marcasite-type iron diselenide; PBEsol; mean lattice thermal conductivity at 300 K 29.92 W/(m K); mean lattice thermal conductivity at 300 K with a single isotope of each element 35.52 W/(m K) [measured: thermal conductivity 7.96 W/(m K) (polycrystal, 99.7% dense, 300 K, less the electrons' part, laser flash)]
rhombohedral barium titanate, P = 5 GPa; PBEsol (remark: doubtful); mean lattice thermal conductivity at 300 K 5.866 W/(m K); lattice thermal conductivity across the c axis at 300 K 5.802 W/(m K); lattice thermal conductivity along the c axis at 300 K 5.994 W/(m K); mean lattice thermal conductivity at 300 K with a single isotope of each element 5.890 W/(m K) [measured: BaTiO3 (P4mm) at ambient pressure: thermal conductivity 6.2 W/(m K) (300 K), thermal conductivity 5.5 W/(m K) (in the basal plane, 300 K, steady state), thermal conductivity 4 W/(m K) (along c, 300 K, steady state)]